Simulation summary

formula  space group  theory  volume [Å^3/atom]  expt.
LiBiO₃  R3̄c  GGA-PBEsol  12.0  -
Y₃TaO₇  Cmcm  r²SCAN  13.1  Y3TaO7 (C2221): volume = 13.17 Å³/atom (diffraction)
Al₈P₃As₂Sb₃  Pm  GGA-PBEsol  24.2  -
SnSiO₄  Cmmm  DFT-LDA  9.7  -
SrGa2In2  Imm2  GGA-PBE  26.0  -
W₃GeSi₅  Cm  GGA-PBE  14.1  -
diamond-cubic Ge  -  GFN1-xTB (tight binding)  24.4  volume = 22.64 Å³/atom (298 K, diffraction)
tetragonal CaTiO₃  -  PET-OMAD-S+D3(BJ) (machine-learned potential)  10.8  volume = 11.76 Å³/atom (298 K, diffraction)